First-principles data

r²SCAN predicts that palmierite-type strontium orthovanadate has an average volume per atom of 14.1 Å³/atom. As measured, it has a volume of 14.10 Å³/atom (diffraction).
r²SCAN+U predicts that Rb2LiCoF6 [P-3m1] has a magnetic moment of 0.00 μ_B/atom.
HSE predicts that Ba3Co2FeO8 [P21/m] has an electronic band gap at the HSE06 level of 2.17 eV.
r²SCAN+rVV10 predicts that Y2SnSe5 [C2/m] has an enthalpy of formation of -1.47 eV atom⁻¹.
HSE gives K2MnS2 [Ibam] a theoretical energy gap of 3.49 eV.
spin-polarised G0W0@HSE06 gives CuFeF6 [R-3] (start: HSE06) a separation between the conduction band edge and the lowest unoccupied d level in G₀W₀ starting from HSE06 of 0.00 eV.
r²SCAN predicts that Al2TeO6 [R3] has an average volume per atom of 10.2 Å³/atom.
r²SCAN predicts that FeNi3Be4 [P4/mmm] has a shear modulus of 117 GPa and an E of 289 GPa.